First-principles data

Crystal  Space group  experiment  Method  Average volume per atom [Å³/atom]
hcp Ge  P63/mmc  Ge (Fd-3m): volume 22.64 Å³/atom (298 K, diffraction)  GGA-PBE  19.4
cesium gold tin oxide (Cs₃AuSn₂O₃)  P3̄m1, no. 164  -  vdW-DF3-opt2  28.8
Rb2LiYF6  Fm-3m  -  GGA-PBE  16.4
CaZr2CN2  P-3m1  -  r²SCAN  13.2